Simulation summary

We ran MACE-MPA-0 (machine-learned potential) on a neutral Ba interstitial in BaPd2Cu3 in P6/mmm (36-atom cell, from the pure elements) and found that its E_form is 2.61 eV. When Sn_Mg (site 2 of 2) in β-magnesium molybdate in #12 (1-in-8 replacement) is calculated with EV93, the calculated largest energy gap near the Fermi level is 2.522 eV and the calculated E_gap (HOMO-LUMO) is 2.522 eV. Experiment gives undoped MgMoO4 (C2/m) a band gap of 4.97 eV (single crystal, optical absorption edge). We ran r²SCAN on Y_Pd^{0} in AlPd2Y in #194 (32-site supercell, all Δμ = 0 relative to the elemental phases) and found that its E_form is 2.80 eV. We ran rev-vdW-DF2 on a nanosheet of platinum ditelluride in #186 (4L) and found that its work function is 4.29 eV. As measured, PtTe2 (1T, P-3m1) has a work function of 4.65 eV (single crystal, (001) face, ultraviolet photoelectron spectroscopy).